{"formula": "rhombohedral Zn2Cd2MgO5", "sg": "No. 160", "xc": "MACE-MPA-0 (machine-learned potential)", "remark": "without LO-TO splitting", "highest-frequency Γ mode without LO–TO splitting [cm-1]": 556}
{"formula": "orthorhombic Zr2N2ClBr", "sg": "No. 25", "case": "+1.6% isotropic strain within the (001) plane", "xc": "PBE+D3(BJ)", "remark": "without LO-TO splitting", "highest-frequency Γ mode without LO–TO splitting [cm-1]": 608}
{"formula": "cubic aluminium nitride", "sg": "No. 216", "measured": "AlN (F-43m): highest zone-centre phonon 646 cm⁻¹ (film, infrared spectroscopic ellipsometry)", "xc": "GGA-PBE", "remark": "without LO-TO splitting", "highest-frequency Γ mode without LO–TO splitting [cm-1]": 635}
{"formula": "cubic Al4YLa3O12", "sg": "No. 229", "case": "at 6 GPa", "xc": "PET-OMat-S (machine-learned potential)", "remark": "without LO-TO splitting", "highest-frequency Γ mode without LO–TO splitting [cm-1]": 769}
{"formula": "theta-TaN", "sg": "P-6m2", "case": "+2.4% biaxial strain in the (0001) plane", "xc": "GGA-PBE", "remark": "without LO-TO splitting", "highest-frequency Γ mode without LO–TO splitting [cm-1]": 498}
{"formula": "orthorhombic Ga6NP5", "sg": "No. 21", "xc": "SevenNet-0 (machine-learned potential)", "remark": "without LO-TO splitting", "highest-frequency Γ mode without LO–TO splitting [cm-1]": 341}
{"formula": "tetragonal In8NiCuMn2", "sg": "No. 89", "xc": "MACE-MPA-0 (machine-learned potential)", "remark": "without LO-TO splitting", "highest-frequency Γ mode without LO–TO splitting [cm-1]": 186}
{"formula": "trigonal Sn2GeSi", "sg": "No. 156", "case": "(0001)-plane biaxial strain: +1.5%, cell clamped out of plane", "xc": "GFN1-xTB (tight binding)", "remark": "without LO-TO splitting", "highest-frequency Γ mode without LO–TO splitting [cm-1]": 339}
{"formula": "TiNbFe4", "sg": "F-43m", "xc": "SevenNet-0 (machine-learned potential)", "remark": "without LO-TO splitting", "highest-frequency Γ mode without LO–TO splitting [cm-1]": 326}
{"formula": "anatase titanium(IV) oxide", "case": "shear strain of +3% between the [100] and [001] directions", "measured": "unstrained TiO2 (anatase, I41/amd): highest zone-centre phonon 639 cm⁻¹ (powder, Raman)", "xc": "GFN1-xTB (tight binding)", "remark": "without LO-TO splitting", "highest-frequency Γ mode without LO–TO splitting [cm-1]": 546}
{"formula": "orthorhombic carborundum", "sg": "No. 38", "case": "+1% isotropic strain within the (001) plane", "measured": "unstrained SiC (3-layer polytype, F-43m): highest zone-centre phonon 795 cm⁻¹ (Raman)", "xc": "non-SCC DFTB (tight binding)", "remark": "without LO-TO splitting", "highest-frequency Γ mode without LO–TO splitting [cm-1]": 898}
{"formula": "anti-rutile dititanium nitride", "case": "uniaxial strain ε = +1.5% along [100]", "xc": "MACE-MPA-0 (machine-learned potential)", "remark": "without LO-TO splitting", "highest-frequency Γ mode without LO–TO splitting [cm-1]": 559}
{"formula": "MgZnAsI", "sg": "P3m1", "xc": "GGA-PBEsol", "remark": "without LO-TO splitting", "highest-frequency Γ mode without LO–TO splitting [cm-1]": 330}
{"formula": "monoclinic TiZrHf2Si4", "sg": "No. 6", "xc": "PET-OMAD-S (machine-learned potential)", "remark": "without LO-TO splitting", "highest-frequency Γ mode without LO–TO splitting [cm-1]": 412}
{"formula": "cubic BiHfSrLiO6", "sg": "No. 216", "xc": "PET-OMAD-S+D3(BJ) (machine-learned potential)", "remark": "without LO-TO splitting", "highest-frequency Γ mode without LO–TO splitting [cm-1]": 837}
{"formula": "orthorhombic TiZrN2Cl2", "sg": "No. 25", "xc": "PET-OMAD-S+D3(BJ) (machine-learned potential)", "remark": "without LO-TO splitting", "highest-frequency Γ mode without LO–TO splitting [cm-1]": 692}
{"formula": "orthorhombic GaIn2Sb3", "sg": "No. 44", "case": "uniaxial strain ε = +3.6% along [100]", "xc": "r²SCAN", "remark": "doubtful: differences from other cells or methods may come from unequal k-meshes, smearings or other settings; without LO-TO splitting", "highest-frequency Γ mode without LO–TO splitting [cm-1]": 204}
{"formula": "cubic Sn7C", "sg": "No. 215", "case": "-1.5% isotropic strain within the (001) plane", "xc": "PET-OMat-S (machine-learned potential)", "remark": "without LO-TO splitting", "highest-frequency Γ mode without LO–TO splitting [cm-1]": 410}
{"formula": "orthorhombic MoWSe4", "sg": "No. 59", "case": "uniaxial strain ε = -1% along [010]", "xc": "PBE+D3(BJ)", "remark": "without LO-TO splitting", "highest-frequency Γ mode without LO–TO splitting [cm-1]": 340}
{"formula": "monoclinic BiLiI4", "sg": "No. 12", "xc": "MACE-MPA-0+D3(BJ) (machine-learned potential)", "remark": "without LO-TO splitting", "highest-frequency Γ mode without LO–TO splitting [cm-1]": 221}
{"formula": "monoclinic VFeSi2", "sg": "No. 4", "xc": "MACE-MPA-0 (machine-learned potential)", "remark": "without LO-TO splitting", "highest-frequency Γ mode without LO–TO splitting [cm-1]": 436}
{"formula": "rhombohedral In2BiLaO6", "sg": "No. 155", "xc": "MACE-MPA-0 (machine-learned potential)", "remark": "without LO-TO splitting", "highest-frequency Γ mode without LO–TO splitting [cm-1]": 588}
{"formula": "orthorhombic SiGe", "sg": "No. 44", "case": "-2.25% isotropic strain within the (100) plane", "measured": "Si0.5Ge0.5 (diamond-type random alloy, Fd-3m): highest zone-centre phonon 490 cm⁻¹ (film, 300 K, Raman scattering)", "xc": "GGA-PBEsol", "remark": "without LO-TO splitting", "highest-frequency Γ mode without LO–TO splitting [cm-1]": 507}
{"formula": "tetragonal NiSi3P4", "sg": "No. 121", "case": "at 4 GPa", "xc": "GGA-PBE", "remark": "without LO-TO splitting", "highest-frequency Γ mode without LO–TO splitting [cm-1]": 509}
{"formula": "rhombohedral C3GeSi6", "sg": "No. 160", "xc": "PET-MAD-S 1.6 (machine-learned potential)", "remark": "without LO-TO splitting", "highest-frequency Γ mode without LO–TO splitting [cm-1]": 804}
{"formula": "monoclinic Ge3Si", "sg": "No. 12", "case": "(100)-plane biaxial strain: +1.6%, cell clamped out of plane", "xc": "GFN1-xTB (tight binding)", "remark": "without LO-TO splitting", "highest-frequency Γ mode without LO–TO splitting [cm-1]": 351}
{"formula": "tetragonal RbN2", "sg": "No. 139", "case": "+1.5% isotropic strain within the (100) plane", "xc": "GGA-PBEsol", "remark": "without LO-TO splitting", "highest-frequency Γ mode without LO–TO splitting [cm-1]": 1957}
{"formula": "cubic PdMg", "sg": "No. 221", "case": "constrained to the MgAu lattice", "xc": "GGA-PBEsol", "remark": "without LO-TO splitting", "highest-frequency Γ mode without LO–TO splitting [cm-1]": 201}
{"formula": "butter of arsenic", "case": "isolated sheet", "xc": "GGA-PBEsol", "remark": "without LO-TO splitting", "highest-frequency Γ mode without LO–TO splitting [cm-1]": 330}
{"formula": "trigonal AlInN2", "sg": "No. 156", "case": "+2% [0001] uniaxial strain, lateral dimensions fixed", "xc": "PET-OMat-S (machine-learned potential)", "remark": "without LO-TO splitting", "highest-frequency Γ mode without LO–TO splitting [cm-1]": 666}
{"formula": "CuBr", "sg": "Pa-3", "case": "at 4 GPa", "measured": "CuBr (F-43m) at ambient pressure: highest zone-centre phonon 135 cm⁻¹ (77 K, inelastic neutron scattering)", "xc": "GGA-PBE", "remark": "without LO-TO splitting", "highest-frequency Γ mode without LO–TO splitting [cm-1]": 213}
{"formula": "tetragonal InSc3N4", "sg": "No. 123", "xc": "PET-OMat-S (machine-learned potential)", "remark": "without LO-TO splitting", "highest-frequency Γ mode without LO–TO splitting [cm-1]": 596}